Simulation summary

ordered Sc$_{0.5}$In$_{0.5}$N (space group P$\bar{1}$, triclinic), neutral point defect V$_{\mathrm{Sc}}$ (site 1 of 2), 24-atom cell by DFT-HSE06 => theoretical widest band gap in the vicinity of the Fermi level 0.980 eV, theoretical E$_{LUMO}$ − E$_{HOMO}$ 0.000 eV, total spin moment per cell 2.999 μB, largest local magnetic moment (spin contribution) 0.356 μB
tungsten ditelluride, sheet by HSEsol => theoretical widest band gap in the vicinity of the Fermi level 1.744 eV, theoretical E$_{LUMO}$ − E$_{HOMO}$ 1.744 eV
ordered Ge$_{1.5}$Sn$_{1.5}$N$_{4}$ (space group R$\bar{3}$m, rhombohedral) by DFT (LDA) => theoretical widest band gap in the vicinity of the Fermi level 0.523 eV, theoretical E$_{LUMO}$ − E$_{HOMO}$ 0.523 eV
In2Al2AsSb3 (space group Pmm2), Ti substituting for In (next to 2 As and 2 Sb), 1 in 8 by DFT (LDA) => theoretical widest band gap in the vicinity of the Fermi level 0.383 eV, theoretical E$_{LUMO}$ − E$_{HOMO}$ 0.000 eV
gallium arsenide, point defect Se$_{\mathrm{As}}$, 1 in 16 by RPBE => theoretical widest band gap in the vicinity of the Fermi level 0.381 eV, theoretical E$_{LUMO}$ − E$_{HOMO}$ 0.000 eV [expt.: undoped GaAs (cubic, F-43m): band gap 1.42 eV (direct)]
2H-Si$_{0.5}$Ge$_{0.5}$ by mBJ => theoretical widest band gap in the vicinity of the Fermi level 1.076 eV, theoretical E$_{LUMO}$ − E$_{HOMO}$ 1.076 eV [expt.: Si0.5Ge0.5 (alloy, amorphous): optical gap 1.43 eV (film, hydrogenated a-Si,Ge:H, about 50 at.% Ge, magnetron sputtered, Tauc plot)]
Al2SbAs (space group P-4m2) by DFT (LDA) => theoretical widest band gap in the vicinity of the Fermi level 0.809 eV, theoretical E$_{LUMO}$ − E$_{HOMO}$ 0.809 eV
lonsdaleite (C) (space group P63/mmc), neutral H interstitial, 72-atom cell by DFT-r2SCAN => theoretical widest band gap in the vicinity of the Fermi level 1.707 eV, theoretical E$_{LUMO}$ − E$_{HOMO}$ 1.707 eV [expt.: undoped C (diamond, Fd-3m): band gap 5.45 eV]
ordered Hf$_{0.75}$Zr$_{0.25}$O$_{2}$ (space group I$\bar{4}$2m, tetragonal) by AM05 => theoretical widest band gap in the vicinity of the Fermi level 4.404 eV, theoretical E$_{LUMO}$ − E$_{HOMO}$ 4.404 eV
LuYAl2O6 (space group Imm2) by B3LYP => theoretical widest band gap in the vicinity of the Fermi level 6.531 eV, theoretical E$_{LUMO}$ − E$_{HOMO}$ 6.531 eV
AlSb (space group F-43m) by DFT-PBEsol => theoretical widest band gap in the vicinity of the Fermi level 1.138 eV, theoretical E$_{LUMO}$ − E$_{HOMO}$ 1.138 eV [expt.: band gap 1.62 eV (zincblende)]
2H-molybdenum disulphide, point defect Fe$_{\mathrm{Mo}}$, 1 in 8 by DFT-HSE06 (remark: doubtful) => theoretical widest band gap in the vicinity of the Fermi level 0.276 eV, theoretical E$_{LUMO}$ − E$_{HOMO}$ 0.223 eV
Cu2InGaO4 (space group Pmma), neutral Li interstitial, 32-atom cell by r2SCAN+D3(BJ)-ATM => theoretical widest band gap in the vicinity of the Fermi level 0.572 eV, theoretical E$_{LUMO}$ − E$_{HOMO}$ 0.000 eV
In$_{2}$GaP$_{3}$ (space group P3m1, trigonal), point defect Si$_{\mathrm{P}}$ (site 5 of 6), 4.17% Si by DFT-r2SCAN => theoretical widest band gap in the vicinity of the Fermi level 0.945 eV, theoretical E$_{LUMO}$ − E$_{HOMO}$ 0.000 eV
ordered WS$_{0.25}$Se$_{1.75}$ (space group P3m1, trigonal), neutral point defect S$_{\mathrm{i}}$, 36-atom cell by HSE06@PBE => theoretical widest band gap in the vicinity of the Fermi level 0.881 eV, theoretical E$_{LUMO}$ − E$_{HOMO}$ 0.881 eV
niobium oxide diiodide (space group P1, triclinic), neutral point defect V$_{\mathrm{O}}$, 32-atom cell by r2SCAN0 (remark: doubtful) => theoretical widest band gap in the vicinity of the Fermi level 1.517 eV, total spin moment per cell 0.000 μB [expt.: NbOI2 (C2): optical gap 1.74 eV (nanostructure, 100 nm, optical absorption)]